Experiment gives MnGeN2 (Pna21) an ordered moment of 3.5 μB (for Mn, 298 K). With LDA, we obtain for manganese germanium nitride (MnGeN₂) [P6₃/mmc, hexagonal] a density of states N(E) averaged over approximately EF ± 0.2 eV of 0.472 states/eV per atom, a spin polarization P close to the Fermi level of 0.63 % and a largest on-site spin moment of 2.108 Bohr magnetons.
Calculations on the tantalum niobium selenide TaNbSe [Imma, orthorhombic] with PET-MAD-S 1.6 (machine-learned potential) (remark: doubtful: it includes the strain energy of another functional's geometry) yield a configurational energy relative to the ordered P4mm structure containing 54% unlike pairs of 2.942 meV atom⁻¹.
With SevenNet-0 (machine-learned potential), we obtain for VNiBi [P63/mmc] (remark: not the ground state) a Voigt–Reuss–Hill shear modulus of 14.78 GPa, a Young's modulus (Voigt–Reuss–Hill average) of 42.41 GPa, a Γ-point frequency of the computational cell's topmost phonon branch of 198.3 1/cm, a Poisson's ratio (Voigt–Reuss–Hill average) of 0.434, a polycrystalline longitudinal elastic wave velocity vl of 3.458 km/s and an isotropic aggregate VS of 1.177 km/s.
Calculations on Ba₂Ca₂Zn₂AsPBi₂ [Cm, monoclinic] (at 3 gigapascals) with PET-OMat-S+D3(BJ) (machine-learned potential) yield an average volume per atom of 27 Å^3/atom.
With rMS-RPBEl, we obtain for silver(II) sulphate (AgSO₄) [I4̄, tetragonal] (remark: doubtful: it relaxed to a cell whose proportions differ from the given one's by over 8%) a density of states N(E) averaged over approximately EF ± 0.2 eV of 0.637 states/eV per atom.
Calculations on ordered LaIn₀.₅Ga₀.₅ [P4/mmm, tetragonal] with HSE yield a density of states N(E) averaged over approximately EF ± 0.2 eV of 0.397 states/eV per atom and an avg. Fermi velocity vF of 4.415 10⁵ m/s.
With HSEsol+SOC, we obtain for MgZrCuRh intermetallic [P4̄2m, tetragonal] a calculated electronic band gap of 0.0 eV.
With HSE, we obtain for the cesium magnesium tin arsenide CsMg₂Sn₂As₃ [Pmmm, orthorhombic] (remark: doubtful: it includes the strain energy of another functional's geometry) a heat of formation of -0.3 eV atom⁻¹.
With AM05, we obtain for PtCo2Ni9 [P4/mmm] (at 4 GPa) a magnetization M of 0.8 Bohr magnetons per atom.
With LDA, we obtain for bismuth vanadium tetraoxide (BiVO₄) [Cmcm, orthorhombic] (remark: doubtful: it includes the strain energy of another functional's geometry) a heat of formation of -2.2 eV atom⁻¹.
With GFN1-xTB (tight binding), we obtain for Cu₇Ag intermetallic [P6̄m2, hexagonal] ((101̄0) in-plane biaxial strain of -0.75%) an average volume per atom of 15 Å^3/atom.
With GGA-PBEsol, we obtain for the zinc hafnium nitride ZnHfN₂ [I4₁/amd, tetragonal] an electron effective mass m* of 0.38 m₀.
With CAM-B3LYP, we obtain for ruthenium tetracarbonyl (RuC₄O₄) [Ibam, orthorhombic] a calculated electronic band gap of 5.8 eV.
Calculations on xenon (Xe) [Im3̄m, cubic] with HSE06+D3 yield an average volume per atom of 73 Å^3/atom.
With GW (G0W0@r²SCAN), we obtain for the copper silver zinc bromide CuAgZnBr₄ [P1, triclinic] a calculated electronic band gap of 2.7 eV.
Calculations on SnGe3Si10 [R3m] (+2% biaxial strain in the (0001) plane) with r²SCAN yield an average volume per atom of 22 Å^3/atom.
Calculations on Mn₃NbZn₈ intermetallic [P3m1, trigonal] (at 15 gigapascals) with GGA-PBEsol yield a calculated electronic band gap of 0.0 eV.
With r²SCAN, we obtain for the iron boride Fe₃B₂ [P4/mbm, tetragonal] (at 3 gigapascals) a magnetization M of 1.4 Bohr magnetons per atom.
Calculations on KBa2O6Br [R-3] with r²SCAN yield a calculated electronic band gap of 2.2 eV.
With HSE, we obtain for Mg2SnO3 [P2/m] a calculated electronic band gap of 0.3 eV.
Calculations on the beryllium calcium oxide BeCaO₂ [I4̄2d, tetragonal] ((001) in-plane biaxial strain of +1.5%) with r²SCAN yield a median optical transition energy E_med of 10.02 eV, an energy difference ΔE with respect to the unstrained lattice of 3.589 meV atom⁻¹ and a mean in-plane stress σ∥ (positive = tensile) of 3.994 GPa.
Measurements on unstrained Ni2Mo3O8 (P63mc) find a = 5.757, c = 9.88 Å (300 K, powder diffraction). Calculations on the nickel molybdenum oxide Ni₂Mo₃O₈ [P6₃mc, hexagonal] ((0001) in-plane biaxial strain of -2%) with r²SCAN (remark: doubtful: this method may have relaxed the cell to another structure than the given one) yield an a-axis lattice constant of 5.640 Å, a unit-cell parameter c of 10.34 Å, a mass per unit volume of 6.220 g/cm^3, a ⟨dNN⟩ of 1.940 Å, a shortest O–X distance (X in the first shell) of 1.842 Å and a largest O–ligand distance in the first coordination shell of 2.146 Å.
With HSE, we obtain for the chromium niobium vanadium oxide Cr₂NbVO₈ [P2/m, monoclinic] a calculated electronic band gap of 0.0 eV.
With r²SCAN+rVV10, we obtain for LuGeTe4 [Cmc21] (at 1.5 GPa) a density of states N(E) averaged over approximately EF ± 0.4 eV of 0.378 states/eV per atom.